Simulation summary

* C14 HfMn2: PBE+D3 net moment 0.34 μB per atom
* NiSO4 (Cmcm, No. 63): r²SCAN+U (remark: in its own antiferromagnetic order) net moment 0.00 μB per atom
* EuZn2P2 (P-3m1): revPBE+D3 net moment 1.40 μB per atom [observed: saturation moment per atom = 1.36 μB (trigonal CaAl2Si2-type, single crystal, 2 K, SQUID magnetisation isotherm)]
* Co3S4 (Fd-3m): PBE+U (remark: in its own antiferromagnetic order) net moment 0.00 μB per atom